Computed values

formula & symmetry & system & method & remark & result & measured \\
\hline
TiTaGe$_{2}$Si$_{2}$ (100) surface & C2, no. 5 & 8.5 Å thick & DFT (PBEsol) & - & work function Φ 4.3 eV & - \\
YSc$_{2}$InN$_{4}$ & R$\bar{3}$m, no. 166 & carbon substituting for nitrogen (next to 3 In and 3 Sc), doped with 6.25% carbon & DFT (PBE) & - & theoretical largest gap near E$_{F}$ 0.599 eV; theoretical occupied-unoccupied gap 0.000 eV & - \\
Li2MnO2 & P-3m1 & (0001) surface, 10.5 Å film & PBEsol+U & doubtful: it includes the strain energy of another functional's geometry & surface energy σ 0.6 J/m² & - \\
HfPtS$_{4}$ & P2/m, no. 10 & sheet, layer count 3 & r2SCAN+rVV10 & doubtful: the cells may differ in a second way, such as a distortion that only some of them made, so their differences needn't come from the stated change & E$_{vac}$ − E$_{CBM}$ 5.3 eV & - \\
Sn$_{4}$GeC$_{3}$ & P$\bar{4}$3m, no. 215 & - & hybrid DFT (HSE06) & - & theoretical VBM–CBM gap 0.0 eV & - \\
monoclinic HfO$_{2}$ (010) surface & P2$_{1}$/c, no. 14 & 10.4 Å thick & HSE06@PBE & - & theoretical smallest direct gap 3.315 eV & bulk HfO2 (monoclinic, P21/c): smallest direct gap = 5.61 eV (powder, 300 K, diffuse reflectance) \\
Rb2SiF6 & Fm-3m & - & SevenNet-l3i5 (machine-learned potential) & - & average volume per atom 18 Å³/atom & - \\
(11-20) AsBrZn2 surface & R3m & film thickness 4.1 Å & PBEsol+D3(BJ) & - & ionization potential (IP) 5.6 eV & - \\
GaAlNAs & P3m1, no. 156 & carbon substituting for arsenic, doped with 25% carbon & DFT (PBE) & - & mean density of states in a window of roughly ±0.4 eV centred on E$_{F}$ 0.148 states/eV per atom & - \\
InGa$_{3}$SeS$_{3}$ & P3m1, no. 156 & arsenic substituting for selenium, substitution level 1/4 & DFT-LDA & doubtful & total spin moment per cell 0.335 μ_B; maximum site-projected spin moment 0.078 μ_B & - \\
PtPdSi$_{2}$ & Pmc2$_{1}$, no. 26 & neutral boron in an interstitial position, 32-atom simulation cell & DFT (PBE) & - & mean density of states in a window of roughly ±0.4 eV centred on E$_{F}$ 0.288 states/eV per atom & - \\
LiBC$_{5}$ (010) surface & Amm2, no. 38 & 15.3 Å thick & DFT (PBE) & - & mean density of states in a window of roughly ±0.2 eV centred on E$_{F}$ 0.014 states/eV per atom & - \\
monoclinic WO3 & P21/c & neutral O vacancy (site 2 of 6), 32-atom cell & hybrid DFT (HSE06) & doubtful: the cells may differ in a second way, such as a distortion that only some of them made, so their differences needn't come from the stated change & theoretical largest gap near E$_{F}$ 2.138 eV & undoped WO3 (P21/c): band gap = 2.7 eV (indirect) \\
ZB GaAs (110) surface & - & 16.3 Å thick & optB88-vdW & - & E$_{vac}$ − E$_{CBM}$ 4.5 eV & electron affinity = 4.07 eV (single crystal, (110) face, photoelectric threshold minus gap) \\
Heusler LiPd$_{2}$Ge & - & neutral palladium antisite on the germanium site, 32-atom simulation cell & DFT (PBEsol) & - & mean density of states in a window of roughly ±0.4 eV centred on E$_{F}$ 0.441 states/eV per atom & - \\
Ni$_{3}$Zn$_{2}$Sn$_{2}$ & C2/m, no. 12 & - & PET-OMat-S (machine-learned potential) & - & softest optical mode frequency at q = 0 (negative if unstable) 75.47 cm⁻¹ & - \\
Al4PBi2Sb & P3m1 & neutral P vacancy, 32-atom cell, from the pure elements & DFT (PBE) & - & formation energy 2.8 eV & - \\
InSbSeTe$_{2}$ & R3m, no. 160 & - & PET-OMat-S+D3(BJ) (machine-learned potential) & - & softest optical mode frequency at q = 0 (negative if unstable) 22.50 cm⁻¹ & - \\
ordered Ta$_{0.5}$Nb$_{0.5}$P & Imm2, no. 44 & - & DFT (PBEsol) & - & incompressibility 211 GPa & - \\
K3NaTe2O8 & P-3m1 & - & DFT (PBEsol) & - & heat of formation -1.4 eV atom⁻¹ & - \\
HfSiO$_{4}$ (110) surface & I4$_{1}$/amd, no. 141 & 7.0 Å thick & DFT (PBE) & - & average distance from each atom to its closest neighbor 1.731 Å; height difference between the highest and lowest nuclei in the film 6.572 Å; smallest interatomic separation 1.637 Å & - \\
Zr$_{4}$CN$_{3}$ & C2/m, no. 12 & sulfur substituting for nitrogen (site 2 of 2), doped with 8.33% sulfur & DFT (r2SCAN) & - & lattice parameter a 12.47 Å; lattice parameter b 3.241 Å; unit cell dimension c 5.609 Å; mean distance between the dopant and its 6 nearest neighbours 2.474 Å; change in average atomic volume 2.878 % & - \\
fluorite-type LuH$_{2}$ & - & tantalum substituting for lutetium, substitution level 1/8 & DFT (PBEsol) & - & mean density of states in a window of roughly ±0.4 eV centred on E$_{F}$ 0.202 states/eV per atom & - \\
GeSiCSn & R3m, no. 160 & - & DFT (PBE) & - & heat of formation 0.4 eV atom⁻¹ & - \\
ordered AlAs$_{0.25}$P$_{0.75}$ & P$\bar{4}$3m, no. 215 & - & DFT (PBE) & - & theoretical VBM–CBM gap 1.3 eV & - \\
ottemannite Sn$_{2}$S$_{3}$ (010) surface & - & 7.6 Å thick & DFT (PBEsol) & - & surface energy σ 0.4 J/m² & - \\
BaSrTiZrO$_{6}$ & Pmmm, no. 47 & - & MACE-MPA-0 (machine-learned potential) & - & incompressibility 157 GPa & - \\
fcc Ag & - & - & DFT (PBEsol) & - & mean density of states in a window of roughly ±0.2 eV centred on E$_{F}$ 0.275 states/eV per atom; average v$_{F}$ 13.85 10⁵ m/s & - \\
CdMgTe2 & P3m1 & (11-20) surface, 6.9 Å film & DFT (PBEsol) & - & average distance from each atom to its closest neighbor 2.748 Å; height difference between the highest and lowest nuclei in the film 4.968 Å; smallest interatomic separation 2.720 Å & - \\
LaRhO$_{3}$ (001) surface & Pnma, no. 62 & 8.1 Å thick & DFT (PBEsol) & - & surface energy σ 1.5 J/m² & - \\
PtNi$_{2}$ & Immm, no. 71 & - & DFT (PBE) & - & magnetization M 0.6 μB/atom & - \\
TaTi$_{2}$C$_{2}$Si & P3m1, no. 156 & - & PBEsol+SOC & - & mean density of states in a window of roughly ±0.4 eV centred on E$_{F}$ 0.327 states/eV per atom & - \\